Calculated properties

Q: What does MACE-MPA-0+D3(BJ) (machine-learned potential) give for calcium boride (space group Pm-3m) (uniaxially strained by -2.25% along [001])?
A: The V/N is 9.7 Å³/atom.
In experiments on unstrained CaB6 (Pm-3m), the volume is 10.21 Å³/atom (diffraction).

Task: estimate the r2SCAN meta-GGA result for RbAg7Fe2O6 (space group C2/m).
Answer: maximum local spin moment 3.580 μ_B

Task: estimate the DFT (PBE) result for θ-tantalum(III) nitride (space group P-6m2) (+1.5% biaxial strain in (0001), no Poisson relaxation).
Answer: electronic DOS in a window of about ±0.2 eV centered on the Fermi energy 0.036 states/eV per atom

Q: What does DFT (PBE) give for FeCoNi (space group P2/m) (+1.6% uniaxial strain along [001], other dimensions held)?
A: The ⟨d_NN⟩ is 2.503 Å, the minimum first-shell distance around Fe is 2.502 Å and the distance from Fe to its farthest first-shell neighbor is 2.608 Å.

Task: estimate the GFN1-xTB (tight binding) result for MoWS4 (space group P-6m2) (-0.8% biaxial strain in the (0001) plane) (remark: doubtful: it relaxed to a cell whose proportions differ from the given one's by over 8%).
Answer: V/N 17.1 Å³/atom

Task: estimate the CHGNet 0.3.0 (machine-learned potential) result for fluorite-type lutetium dihydride (under biaxial strain of -1% in the (111) plane).
Answer: V/N 10.5 Å³/atom
In the lab, unstrained LuH2 (Fm-3m) shows a volume of 10.62 Å³/atom (diffraction).

Q: What does DFT (PBEsol) give for L10 FeNi (space group P4/mmm) (-1% uniaxial strain along [110])?
A: The magnetization M is 1.56 μB per atom.
Experiment gives unstrained Fe0.5Ni0.5 (alloy, Fm-3m) a saturation moment per atom of 1.56 μB (single crystal, 300 K, disordered, volume magnetization).

Task: estimate the DFT (PBEsol) result for Hf₃O₈Zr (space group P-42m) (uniaxially strained by -3% along [001]) (remark: without LO-TO splitting).
Answer: highest-frequency Γ mode without LO–TO splitting 708 cm⁻¹

Task: estimate the PBE0@PBE result for β-platinous iodide (space group P2₁/c).
Answer: calculated band-gap energy 2.43 eV

Q: What does DFT (PBE) give for MgCoTi2O6 (space group R3) (on the lattice of MgMnTi2O6)?
A: The ⟨d_NN⟩ is 1.926 Å and the ⟨d_NN⟩ (Co site, 6-fold coordination) is 2.134 Å.

Q: What does DFT (PBE) give for paraelectric lithium metaniobate (under biaxial strain of -1% in the (0001) plane)?
A: The strain energy E_s is 2.114 meV/atom and the ⟨σ_∥⟩ (tension positive) is -2.829 GPa.

Task: estimate the r2SCAN+D3(BJ)-ATM+SOC result for Li₂O₆TeZr (space group R3) (+1.6% biaxial strain in (0001), no Poisson relaxation).
Answer: CBM effective mass 0.74 m_0

Q: What does r2SCAN meta-GGA give for Ga₃InMg₂O₈ (space group R-3m) (under biaxial strain of +0.8% in the (0001) plane)?
A: The CBM effective mass is 0.29 m_0.

Q: What does MACE-MPA-0+D3(BJ) (machine-learned potential) give for As₂PbSi (space group R3m) (under biaxial strain of +0.75% in the (0001) plane)?
A: The V/N is 27.5 Å³/atom.

Task: estimate the DFT (PBE) result for BaCaFeH₆ (space group F-43m).
Answer: formation energy -0.55 eV atom⁻¹

Task: estimate the DFT (PBE) result for BiNbTe2 (space group P-3m1).
Answer: formation energy -0.14 eV atom⁻¹

Q: What does PET-OMat-S (machine-learned potential) give for a sheet of TiSSe (+1% biaxial strain in its plane)?
A: The strain energy E_s is 1.574 meV/atom and the average in-plane stress (tensile positive) is 0.706 N/m.

Task: estimate the PET-MAD-S 1.6 (machine-learned potential) result for H-LaBO3 (space group P21/m) (+2% uniaxial strain along [001]).
Answer: V/N 12.9 Å³/atom
Experimentally, unstrained LaBO3 (P21/m) has a volume of 12.86 Å³/atom (diffraction).

Q: What does DFT (PBEsol) give for MgTiH3 (space group Cmcm)?
A: The formation energy is -0.25 eV atom⁻¹.

Task: estimate the r2SCAN meta-GGA result for MnSe₃Sn (space group R3) (moments aligned ferromagnetically).
Answer: electronic DOS in a window of about ±0.2 eV centered on the Fermi energy 0.424 states/eV per atom, spin polarization around the Fermi energy 38.67 % and maximum local spin moment 4.247 μ_B

Task: estimate the PET-OMat-S (machine-learned potential) result for inverse Heusler CoMn₂Si (space group F-43m).
Answer: formation energy -0.41 eV atom⁻¹

Task: estimate the rVV10 result for Cl₂SSi (space group C2/m) (in the SiSBr₂ lattice).
Answer: calculated band-gap energy 0.00 eV

Task: estimate the optB88-vdW result for C₃Ta₂Ti (space group P-3m1) (remark: doubtful: it includes the strain energy of another functional's geometry).
Answer: formation energy -0.88 eV atom⁻¹

Q: What does DFT (PBE) give for HInO (space group Fddd)?
A: The unit-cell edge length a is 7.534 Å, the b-axis length is 7.801 Å, the c is 10.07 Å, the volumetric mass density is 5.915 g/cm^3 and the ⟨d_NN⟩ is 2.051 Å.